Simulation summary

## BaCu<sub>3</sub>Ga<sub>5</sub> [P2<sub>1</sub>/c]
DFT-r2SCAN results
cell volume per atom: 18.3 Å^3/atom

## InRuO4 [P2/c]
DFT-r2SCAN results
cell volume per atom: 11.6 Å^3/atom

## Ni<sub>3</sub>Fe<sub>8</sub>TeO<sub>18</sub> [Pc]
r²SCAN+U results
cell volume per atom: 10.3 Å^3/atom

## Ba<sub>6</sub>Zn<sub>4</sub>N<sub>3</sub> [P-3], no spin
DFT-r2SCAN results
cell volume per atom: 28.0 Å^3/atom

## Au<sub>6</sub>AlP<sub>3</sub> [P-1]
r²SCAN+rVV10 results
cell volume per atom: 18.0 Å^3/atom

## ZnGaBiSe [P3m1]
r²SCAN+D4 results
cell volume per atom: 27.1 Å^3/atom

## ScIr<sub>5</sub>SnB<sub>3</sub> [Pmc2<sub>1</sub>]
DFT-r2SCAN results
cell volume per atom: 13.4 Å^3/atom

## CuCl<sub>2</sub> [I-42d]
r²SCAN+U results
cell volume per atom: 24.7 Å^3/atom
expt.: CuCl2 (C2/m): volume 21.92 Å³/atom (diffraction)

## Fe5Ir7 [Cmmm]
DFT-r2SCAN results
cell volume per atom: 13.4 Å^3/atom

## Tl<sub>4</sub>O(CO<sub>3</sub>) [P2<sub>1</sub>/m]
DFT-r2SCAN results
cell volume per atom: 20.2 Å^3/atom

## AgGa<sub>2</sub>As [P4/mmm]
r²SCAN+rVV10 results
cell volume per atom: 18.2 Å^3/atom

## Sb<sub>2</sub>S<sub>3</sub> [Pnma]
HSE06+D3 results
cell volume per atom: 23.0 Å^3/atom
expt.: volume 24.16 Å³/atom (diffraction)

## V4Si [R32]
DFT-r2SCAN results
cell volume per atom: 12.9 Å^3/atom

## Y<sub>2</sub>Mg<sub>4</sub>C<sub>3</sub>Se [P2<sub>1</sub>/c]
r²SCAN+rVV10 results
cell volume per atom: 18.7 Å^3/atom

## Na<sub>2</sub>CdZrO<sub>4</sub> [P2/c]
DFT-HSE06 results
cell volume per atom: 12.8 Å^3/atom

## PtVSbS<sub>6</sub> [P2<sub>1</sub>/m]
r²SCAN+rVV10 results
cell volume per atom: 20.3 Å^3/atom